Computed values

rock-salt titanium nitride (Fm3̄m), [001] axis strained uniaxially by +0.5% / DFT-LDA (remark: without LO-TO splitting) / top optical phonon 555 cm-1
PTeAsSe2, sheet / DFT (PBE) (remark: doubtful) / ionization energy 4.63 eV
HgCd₂SSe₂ (I4̄m2) / r2SCAN meta-GGA / hole mass (harmonic mean over directions) 0.156 m_e / shear modulus (Hill average) 15.16 GPa / Young's modulus (Hill average) 41.58 GPa / elastic constant C11 79.97 GPa / elastic constant C12 34.12 GPa
15R-silicon carbide / SevenNet-0 (machine-learned potential) / volume 10.5 Å³/atom; vs experiment: SiC (P3m1): volume 10.34 Å³/atom (diffraction)
Cu₂NiCo₂ (P3m1), [0001] axis strained uniaxially by -0.75% / EAM (force field) / energy relative to the unstrained cell 0.488 meV/atom / uniaxial stress, positive in tension -1.829 GPa
Re₂S₃Se, isolated sheet / WC / density of states within about 0.2 eV of the Fermi level 0.251 states/eV per atom
t-zirconia, [110] axis strained uniaxially by +2% / rigid-ion Morse (force field) (remark: doubtful) / volume 11.2 Å³/atom; vs experiment: unstrained ZrO2 (P42/nmc): volume 11.16 Å³/atom (diffraction)
LaOs4Bi12 (Im-3) / LAK / density of states within about 0.4 eV of the Fermi level 0.339 states/eV per atom